Computed values

## In₇P₂As₂Sb₃ in R3m, rhombohedral, +1.2% uniaxial strain along [0001]
HSE06 hybrid DFT results
calculated band gap: 0.00 eV

## bct Si in I4/mmm, tetragonal, at 6 GPa
HSE06 hybrid DFT results
lattice constant a: 6.503 Å
lattice constant c: 3.776 Å
density: 2.337 g/cm³
mean distance to the nearest neighbour: 2.293 Å
shortest distance from Si to its first shell of neighbours: 2.293 Å
longest distance from Si to its first shell of neighbours: 2.331 Å
observed: Si (diamond cubic, Fd-3m) at ambient pressure: density = 2.329 g/cm³ (298 K)

## Au₂Al₂Se₃S in Pm, monoclinic
r2SCAN+rVV10+SOC results
energy of formation: -0.66 eV/atom

## NaInSnF₆ in P312, trigonal, +0.5% biaxial strain in the (0001) plane
HSE06 hybrid DFT results
remark: without LO-TO splitting
top optical phonon: 555 cm-1

## MnB₂ in P6₃/mmc, hexagonal
r2SCAN+SOC results
net moment: 0.62 μB/atom
observed: MnB2 (AlB2 type, P6/mmm): saturation moment per atom = 0.0833 μB (bulk magnetic measurements)

## Ba2BiSbO6 in R-3, -1% biaxial strain in the (0001) plane
GGA-PBEsol results
lowest optical phonon at the zone centre (negative if imaginary): -43.56 cm⁻¹
mean electronic relative permittivity: 5.490
long-wavelength refractive index (mean over directions): 2.343
birefringence (extraordinary less ordinary index): -0.029

## Sr₄PdPt₃As₄ in C2, monoclinic
GGA-PBEsol results
density of states within about 0.4 eV of the Fermi level: 0.412 states/eV per atom
shear modulus (Hill average): 36.18 GPa
Young's modulus (Hill average): 95.00 GPa
highest zone-centre vibration of the computed cell: 223.1 cm⁻¹
energy of mixing from SrPtAs and SrPdAs in the I41md structure: -1.439 meV/atom
Poisson's ratio (Hill average): 0.313

## HfTaTi₂N₄ in Pmmm, orthorhombic
r2SCAN meta-GGA results
calculated band gap: 0.00 eV

## RbKAu₂SeS in Amm2, orthorhombic, -0.5% biaxial strain in the (001) plane
GGA-PBEsol results
remark: without LO-TO splitting
top optical phonon: 329 cm-1

## InGaS₂ in R3m, rhombohedral, +1% uniaxial strain along [0001]
rVV10 results
volume: 24.9 Å³/atom

## Ta₄Nb in R3̄m, rhombohedral
OFR2 results
density of states within about 0.2 eV of the Fermi level: 1.322 states/eV per atom

## CaIr₂SiGe in I4mm, tetragonal, +2% biaxial strain in the (100) plane
MS1 results
density of states within about 0.2 eV of the Fermi level: 0.265 states/eV per atom
energy relative to the unstrained cell: 10.62 meV/atom
mean in-plane stress, positive in tension: 4.824 GPa

## SrRuCdH₆ in R3m, rhombohedral
OFR2 results
energy of formation: -0.33 eV/atom

## SnGeO₄ in Pmmm, orthorhombic, +4.5% uniaxial strain along [100], other dimensions held
GGA-PBEsol results
remark: doubtful: the gap is so narrow that the bands may be crossed or inverted
calculated smallest direct gap: 0.092 eV

## Ag₂HgBr₂I₂ in P1, triclinic
AM05 results
bulk modulus: 12 GPa

## LaGaF₆ in R3̄, rhombohedral
GGA-PBEsol results
remark: doubtful
hole mass (harmonic mean over directions): 7.564 m_e

## WTi2Al in P42/mmc, on the lattice of WMo2Al
HSE06 hybrid DFT results
calculated band gap: 0.00 eV

## Si3N in P6322
r2SCAN+SOC results
volume: 12.2 Å³/atom

## Cu2GaAlS2Se2 in C2
HSE06 hybrid DFT results
volume: 20.4 Å³/atom

## Cu3SbSe4 in I-42m
DFT-LDA results
remark: doubtful: it includes the strain energy of another functional's geometry
energy of formation: -0.13 eV/atom
observed: formation enthalpy = -178 kJ/mol (at 298 K, by electromotive force measurements)

## Co₂AgAl in P3m1, trigonal
GGA-PBEsol results
energy of formation: 0.09 eV/atom

## Y2ScPt6Pd3 in C2/m, +1.5% biaxial strain in the (010) plane
SOGGA11 results
density of states within about 0.4 eV of the Fermi level: 0.707 states/eV per atom
energy relative to the unstrained cell: 6.139 meV/atom
mean in-plane stress, positive in tension: 4.065 GPa

## YNbO₄ in I4₁/amd, tetragonal
N12-SX results
calculated band gap: 5.95 eV
observed: YNbO4 (C2/c): optical gap = 4.1 eV (absorbance spectrum)

## Sr3Ag2Zn2P4 in P-3m1
rMS-RPBEl results
density of states within about 0.4 eV of the Fermi level: 0.095 states/eV per atom

## In₂Al₂AsSb₃ in P4̄m2, tetragonal
PET-OMAD-S (machine-learned potential) results
remark: without LO-TO splitting
top optical phonon: 327 cm-1

## V₂Al₃Zn₃ in C222, orthorhombic
MACE-MPA-0 (machine-learned potential) results
elastic Debye temperature: 411.8 K

## K₂AuP in Cmcm, orthorhombic
GGA-PBEsol results
shear modulus (Hill average): 11.60 GPa
Young's modulus (Hill average): 30.13 GPa
Poisson's ratio (Hill average): 0.298
longitudinal speed of sound in a polycrystal: 2.944 km/s
transverse speed of sound in a polycrystal: 1.578 km/s

## La₂TaNbO₈ in Cm, monoclinic
r2SCAN+D3(BJ) results
remark: doubtful: it includes the strain energy of another functional's geometry
energy of formation: -3.48 eV/atom

## alpha-quartz SiO₂, +1% uniaxial strain along [0001]
non-SCC DFTB (tight binding) results
energy relative to the unstrained cell: 0.262 meV/atom
uniaxial stress, positive in tension: 0.677 GPa

## Al₂Ga₂N₃P in Cm, monoclinic
HSE06 hybrid DFT results
hole mass (harmonic mean over directions): 0.354 m_e
energy of mixing from Ga4N3P and Al4N3P in the Cm structure: -25.17 meV/atom

## CsMgAgS₂ in Cmme, orthorhombic, -1.5% biaxial strain in the (010) plane
HISS+SOC results
lowest optical phonon at the zone centre (negative if imaginary): 28.92 cm⁻¹

## GaAl₃PN₂As in Pm, monoclinic
HSE06 hybrid DFT results
volume: 15.3 Å³/atom